With GGA-PBEsol, we obtain for tetragonal NbW7 (space group P4/mmm) a volume of 15.9 Å³ per atom. With Hartree-Fock, we obtain for Ba3Mg2Cu2As4 (space group P-3m1) a volume of 29.3 Å³ per atom. With PET-OMat-S (machine-learned potential), we obtain for tetragonal BaMnGe (space group P4/nmm) ((100)-plane biaxial strain: -2%) a volume of 28.6 Å³ per atom. When unstrained BaMnGe (P4/nmm) is measured, the volume is 26.93 Å³/atom (diffraction). With r²SCAN, we obtain for CaAl2Si2-type BaCd2As2 (at 0.5 GPa) a volume of 27.5 Å³ per atom. With SCAN+rVV10, we obtain for trigonal WPt3S8 (space group P-3m1) a volume of 19.0 Å³ per atom. With GGA-PBEsol, we obtain for trigonal VTiSn2C4 (space group P3m1) a volume of 14.0 Å³ per atom. Calculations on trigonal Ba3Al2MoO9 (space group P-3m1) with PET-MAD-S 1.6+D3(BJ) (machine-learned potential) yield a volume of 12.2 Å³ per atom. With LDA, we obtain for tetragonal BeZn3O4 (space group I-42m) a volume of 9.9 Å³ per atom.